Calculated properties

Task: estimate the HSE06 result for MnSe$_{4}$TiV (space group No. 1).
Answer: theoretical largest E$_{g}$ near the Fermi energy 0.912 eV, theoretical E$_{gap}$ (HOMO-LUMO) 0.912 eV and largest local spin magnetic moment μ$_{spin}$ 4.515 μ_B

Task: estimate the HISS result for the point defect S$_{Se}$ (3-fold site) in BiSb$_{5}$Se$_{2}$Te$_{7}$ (space group No. 156) (1 in 6).
Answer: theoretical largest E$_{g}$ near the Fermi energy 0.595 eV and theoretical E$_{gap}$ (HOMO-LUMO) 0.595 eV

Task: estimate the PBEsol result for a neutral Sr vacancy in BaSr2Ti3O9 (space group P4/mmm) (30-atom cell) (remark: doubtful: the moment doesn't fit the electron count, so bands are partly filled on this k-mesh).
Answer: theoretical largest E$_{g}$ near the Fermi energy 1.760 eV and theoretical E$_{gap}$ (HOMO-LUMO) 0.000 eV

Task: estimate the HSE06 result for the neutral point defect V$_{Pb}$ in AlO$_{6}$Pb$_{2}$Ta (space group No. 225) (30-atom cell).
Answer: theoretical largest E$_{g}$ near the Fermi energy 2.379 eV and theoretical E$_{gap}$ (HOMO-LUMO) 1.190 eV

Q: What does HSE06+D3(BJ) give for F substituting for O (site 1 of 4) in CdSn3O4 (space group P21/m) (1 in 16)?
A: The theoretical largest E$_{g}$ near the Fermi energy is 0.200 eV and the theoretical E$_{gap}$ (HOMO-LUMO) is 0.000 eV.

Task: estimate the HSE06 result for orthorhombic MgN$_{2}$Si.
Answer: theoretical largest E$_{g}$ near the Fermi energy 5.579 eV and theoretical E$_{gap}$ (HOMO-LUMO) 5.579 eV
As measured, it has a band gap of 5.6 eV (wurtzite-type superstructure, orthorhombic, powder, X-ray absorption and emission spectroscopy).

Q: What does DD-RSH-CAM give for LiCrP2O7 (space group P21)?
A: The theoretical largest E$_{g}$ near the Fermi energy is 8.390 eV, the theoretical E$_{gap}$ (HOMO-LUMO) is 8.390 eV and the largest local spin magnetic moment μ$_{spin}$ is 2.658 μ_B.

Q: What does HSE06 give for the point defect Cd$_{Al}$ (site 1 of 2) in ordered In$_{0.75}$Al$_{0.25}$As (space group No. 6) (1 in 4) (remark: doubtful)?
A: The theoretical largest E$_{g}$ near the Fermi energy is 0.621 eV, the total magnetic moment per cell is 0.250 μ_B and the largest local spin magnetic moment μ$_{spin}$ is 0.050 μ_B.